Calculated properties

Pb3GeSn2 in Imm2; r²SCAN; crystal density: 7.099 g/cm^3; average distance from each atom to its closest neighbor: 2.809 angstrom; lattice constant a: 4.686 angstrom; lattice parameter b: 14.02 angstrom; c: 6.635 angstrom; average of the 4 shortest interatomic distances from the Pb site: 2.870 angstrom
Co2 Fe1 Ni1 in P4/mmm, No. 123; GGA-PBEsol; crystal density: 9.030 g/cm^3; average distance from each atom to its closest neighbor: 2.465 angstrom; lattice constant a: 3.486 angstrom; c: 3.518 angstrom; average of the 12 shortest interatomic distances from the Ni site: 2.472 angstrom
I1 P1 Ru1 in P-6m2, No. 187; rev-vdW-DF2; crystal density: 6.767 g/cm^3; average distance from each atom to its closest neighbor: 2.563 angstrom; lattice constant a: 3.509 angstrom; c: 11.92 angstrom; average of the 6 shortest interatomic distances from the Ru site: 2.563 angstrom
Ge2SnN4 in Cc; GGA-PBEsol; crystal density: 6.102 g/cm^3; average distance from each atom to its closest neighbor: 1.869 angstrom; lattice constant a: 6.920 angstrom; lattice parameter b: 10.06 angstrom; c: 6.054 angstrom; angle β between the conventional lattice vectors a and c: 124.3 deg
Co5 Ni4 Pt1 in P3m1, No. 156; GGA-PBEsol; crystal density: 10.88 g/cm^3; average distance from each atom to its closest neighbor: 2.435 angstrom; lattice constant a: 2.525 angstrom; c: 20.03 angstrom; average of the 12 shortest interatomic distances from the Pt site: 2.588 angstrom
C2 Nb1 Si2 Sn1 in Imm2, No. 44, at 3 GPa; r²SCAN; crystal density: 5.571 g/cm^3; average distance from each atom to its closest neighbor: 2.041 angstrom; average of the 2 shortest interatomic distances from the Nb site: 2.689 angstrom
Al2 C4 Ti3 W3 in P3m1, No. 156; GGA-PBE; crystal density: 8.819 g/cm^3; average distance from each atom to its closest neighbor: 2.233 angstrom; lattice constant a: 3.040 angstrom; c: 18.75 angstrom; mean distance between the W site and its first-shell neighbors: 2.161 angstrom
As1 Ga1 Pt6 in P4/mmm, No. 123; r²SCAN; crystal density: 17.81 g/cm^3; average distance from each atom to its closest neighbor: 2.765 angstrom; lattice constant a: 3.958 angstrom; c: 7.829 angstrom; average of the 12 shortest interatomic distances from the As site: 2.808 angstrom
Ge1 Hf1 in Fm-3m, No. 225; GGA-PBEsol; crystal density: 10.80 g/cm^3; average distance from each atom to its closest neighbor: 2.683 angstrom; lattice constant a: 5.365 angstrom; average of the 6 shortest interatomic distances from the Ge site: 2.683 angstrom
Ge1 Pb1 Sn2 in P-4m2, No. 115; GGA-PBEsol; crystal density: 6.488 g/cm^3; average distance from each atom to its closest neighbor: 2.740 angstrom; lattice constant a: 4.521 angstrom; c: 6.478 angstrom; average of the 4 shortest interatomic distances from the Pb site: 2.870 angstrom
In1 Ni1 Si1 in I4mm, No. 107; GGA-PBEsol; crystal density: 7.142 g/cm^3; average distance from each atom to its closest neighbor: 2.526 angstrom; lattice constant a: 2.904 angstrom; c: 11.11 angstrom; average of the 4 shortest interatomic distances from the Ni site: 2.372 angstrom
L12 TiPd<sub>3</sub> in Pm-3m, No. 221; GGA-PBEsol; crystal density: 10.55 g/cm^3; average distance from each atom to its closest neighbor: 2.734 angstrom; lattice constant a: 3.866 angstrom; average of the 12 shortest interatomic distances from the Pd site: 2.734 angstrom [lab value: a = 3.82 Å (diffraction)]
Al1 As3 Ga2 in P3m1, No. 156; GGA-PBE; crystal density: 4.570 g/cm^3; average distance from each atom to its closest neighbor: 2.484 angstrom; lattice constant a: 4.051 angstrom; c: 20.01 angstrom; average of the 4 shortest interatomic distances from the As site: 2.487 angstrom
Mo1 Ni1 P1 in P-62m, No. 189; GGA-PBE; crystal density: 8.318 g/cm^3; average distance from each atom to its closest neighbor: 2.311 angstrom; lattice constant a: 5.852 angstrom; c: 3.749 angstrom; average of the 11 shortest interatomic distances from the Mo site: 2.676 angstrom [lab value: density = 8.26 g/cm³ (ordered Fe2P (C22) type, measured density), a = 5.861, c = 3.704 Å (ordered Fe2P (C22) type, X-ray diffraction)]
Ta2HfC3 in Immm; r²SCAN; crystal density: 13.86 g/cm^3; average distance from each atom to its closest neighbor: 2.248 angstrom; lattice constant a: 3.192 angstrom; lattice parameter b: 4.517 angstrom; c: 9.578 angstrom; average of the 6 shortest interatomic distances from the Hf site: 2.272 angstrom
ordered ZrS<sub>1.5</sub>Se<sub>0.5</sub> in P3m1, No. 156; PBE+D3(BJ); crystal density: 4.371 g/cm^3; average distance from each atom to its closest neighbor: 2.574 angstrom; lattice constant a: 3.658 angstrom; c: 11.72 angstrom; average of the 6 shortest interatomic distances from the Zr site: 2.586 angstrom
WC-type tantalum carbide; GGA-PBEsol; crystal density: 14.12 g/cm^3; average distance from each atom to its closest neighbor: 2.258 angstrom; lattice constant a: 3.027 angstrom; c: 2.859 angstrom; average of the 6 shortest interatomic distances from the C site: 2.258 angstrom [lab value: TaC (fcc, Fm-3m): density = 14.5 g/cm³]
Co1 Cu1 in Pm-3m, No. 221; GGA-PBEsol; crystal density: 9.359 g/cm^3; average distance from each atom to its closest neighbor: 2.417 angstrom; lattice constant a: 2.791 angstrom; average of the 8 shortest interatomic distances from the Cu site: 2.417 angstrom
Ga1 La2 O6 Sc1 in P4/mmm, No. 123; GGA-PBEsol; crystal density: 6.590 g/cm^3; average distance from each atom to its closest neighbor: 2.107 angstrom; lattice constant a: 3.968 angstrom; c: 7.818 angstrom; average of the 6 shortest interatomic distances from the Sc site: 1.998 angstrom
B20 RuGe in P213, -1% uniaxial strain along [110]; GGA-PBEsol; crystal density: 10.28 g/cm^3; average distance from each atom to its closest neighbor: 2.447 angstrom; min. Ge–1NN distance: 2.442 angstrom; distance from Ge to its farthest first-shell neighbor: 3.014 angstrom; mean lateral strain ε<sub>lat</sub>: 0.308 %
Pb2OF5 in C2/m; GGA-PBEsol; crystal density: 7.019 g/cm^3; average distance from each atom to its closest neighbor: 2.102 angstrom; lattice constant a: 9.465 angstrom; lattice parameter b: 6.926 angstrom; c: 8.475 angstrom; angle β between the conventional lattice vectors a and c: 116.5 deg
O6 Sn1 Sr1 Ti2 in Fm-3m, No. 225; GGA-PBEsol; crystal density: 5.600 g/cm^3; average distance from each atom to its closest neighbor: 2.108 angstrom; lattice constant a: 7.787 angstrom; average of the 12 shortest interatomic distances from the Sr site: 2.753 angstrom
Ta2MoTiSi4 in Pmm2; r²SCAN; crystal density: 8.364 g/cm^3; average distance from each atom to its closest neighbor: 2.590 angstrom; lattice constant a: 2.994 angstrom; lattice parameter b: 7.905 angstrom; c: 5.184 angstrom; average of the 6 shortest interatomic distances from the Mo site: 2.564 angstrom
Ag1 Ge1 Pd2 in Fm-3m, No. 225; GGA-PBEsol; crystal density: 10.83 g/cm^3; average distance from each atom to its closest neighbor: 2.696 angstrom; lattice constant a: 6.226 angstrom; average of the 8 shortest interatomic distances from the Ag site: 2.696 angstrom